Computed values

At the HSE06 hybrid DFT level, CuAu-ordered copper indium disulfide (P-4m2) (+1% biaxial strain in the (001) plane, other dimensions held) shows a theoretical smallest direct gap of 1.141 eV, an energy relative to the unstrained cell of 2.019 meV/atom and a mean in-plane stress, positive in tension of 1.470 GPa. As measured, unstrained CuInS2 (chalcopyrite, I-42d) has a band gap of 1.5 eV (298 K).

According to B3PW91, Ta2O5 (tantalum(V) oxide) (Cmmm) (at 4.5 GPa) has a theoretical smallest direct gap of 4.502 eV. As measured, Ta2O5 (Amm2) at ambient pressure has a band gap of 4.0 eV (powder, diffuse reflectance).

At the SCAN0 level, HfMgN2 (I4_1/amd) shows a theoretical smallest direct gap of 2.727 eV.

At the GW (G0W0@r2SCAN) level, BaScLiSSe2 (Cmcm) (+2% biaxial strain in the (100) plane) shows a theoretical smallest direct gap of 2.914 eV.